First-principles data

Al3C (R-3m) by PET-OMat-S (machine-learned potential) => mean atomic volume 13.6 Å³ per atom
rhombohedral ZnIn2S4 (R3m), +1.5% biaxial strain in the (0001) plane by r2SCAN+D3(BJ) => mean atomic volume 23.0 Å³ per atom; vs lab value: unstrained ZnIn2S4 (R3m): volume 22.65 Å³/atom (diffraction)